[hybrid DFT (HSE06)] Fe₄Co₂PdNi (Amm2, no. 38): DOS near E_F (about ±0.2 eV) = 0.332 states/eV per atom, spin polarization ratio near the Fermi energy = -32.91 %, maximum site-projected spin moment = 3.331 μ_B
[r2SCANh+SOC] InAl₄Sb₂As₃ (I-4m2, no. 119): computed minimum direct band gap = 1.387 eV
[PBEsol+SOC] Y₃CoZn₂ (P4/mmm, no. 123), at 1 GPa: maximum site-projected spin moment = 0.700 μ_B, maximum on-site orbital magnetic moment (absolute value) = 0.051 μ_B
[SOGGA11-X] K3ClBr2 (P-3m1): computed minimum direct band gap = 7.013 eV
[DFT-PBEsol] LiCaH3 (Pm-3m): bulk modulus = 51 GPa
[DFT (r2SCAN)] Ru2Si (Fm-3m): atomic volume = 14.6 Å³ per atom
[DFT-PBEsol] In₂Al₃P₅ (R3m, no. 160): computed minimum direct band gap = 1.710 eV
[rVV10] C8H9IN2O3 (P-1): atomic volume = 11.0 Å³ per atom
[DFT-PBEsol] Mn3AsCl2Br (Pm), -1% biaxial strain in the (010) plane: atomic volume = 27.0 Å³ per atom
[DFT (r2SCAN)] inverse Heusler Ti2FeGa (F-43m): length of lattice vector a = 6.038 Å, ρ = 6.679 g cm⁻³, avg. NN distance r_NN = 2.614 Å, minimum distance from Fe to its nearest neighbors = 2.614 Å, longest Fe–neighbour distance in the first coordination sphere = 2.614 Å
[GFN1-xTB (tight binding)] AgI₃ (R-3m, no. 166): computed minimum direct band gap = 0.915 eV
[DFT (r2SCAN)] ScPdGa (Pnma, no. 62): E_form = -0.92 eV per atom
[SevenNet-l3i5 (machine-learned potential)] Ge₅SSe₃Te (R3m, no. 160), R3m configuration, 14% heteroatomic pairs: E_rel (reference: R3m ordering, 29% unlike pairs) = -0.159 meV per atom
[r2SCAN+D3(BJ)] In₂SeS (P2₁/m, no. 11): m_e* = 0.15 m0
[MACE-MPA-0 (machine-learned potential)] Cd₂Mn₂SeTe₃ (P3m1, no. 156): atomic volume = 33.3 Å³ per atom
[hybrid DFT (HSE06)] Ag₄Sn (C2/m, no. 12), ε_biax = +1.2% in the (100) plane: computed VBM–CBM gap = 0.00 eV
[PET-MAD-S 1.6 (machine-learned potential)] InTe (Fm-3m), +1% uniaxial strain along [110]: atomic volume = 30.4 Å³ per atom [observed: unstrained InTe (Fm-3m): volume 29.22 Å³/atom (diffraction)]
[optB88-vdW] ferberite (FeWO₄): atomic volume = 11.1 Å³ per atom [observed: volume 11.13 Å³/atom (diffraction)]
[DFT-PBEsol] Ti₄InAs₃ (P6₃/mmc, no. 194), ε_biax = +3% in the (11-20) plane: atomic volume = 18.4 Å³ per atom
[DFT (r2SCAN)] VMnFeGa (P-43m) (remark: doubtful: the cell isn't fully relaxed): DOS near E_F (about ±0.4 eV) = 0.799 states/eV per atom, spin polarization ratio near the Fermi energy = -26.65 %, maximum site-projected spin moment = 3.206 μ_B, E − E(F-43m ordering) = 44.30 meV per atom
[DD-r2SCANH] GaAl₄N₅ (I4/m, no. 87), uniaxial strain ε = -1.5% along [100]: computed VBM–CBM gap = 5.50 eV
[DFT (r2SCAN)] BiAs3Te6 (P21/m): E_form = -0.04 eV per atom
[DFT-PBEsol] chalcopyrite CdSnAs₂ (I-42d, no. 122), ε_biax = +1.5% in the (110) plane: length of lattice vector a = 6.121 Å, lattice parameter c = 12.19 Å, ρ = 5.542 g cm⁻³, avg. NN distance r_NN = 2.637 Å, minimum distance from Cd to its nearest neighbors = 2.645 Å, longest Cd–neighbour distance in the first coordination sphere = 2.660 Å [observed: unstrained CdSnAs2 (chalcopyrite, I-42d): a = 6.099, c = 11.926 Å (powder XRD), density 5.716 g/cm³ (X-ray)]
[r2SCAN+D3(BJ)] body-centered cubic Ar: m_e* = 0.57 m0 [observed: Ar (solid, Fm-3m): electron mass 0.45 m_e (from Wannier series of CH3I impurity, impurity exciton spectra)]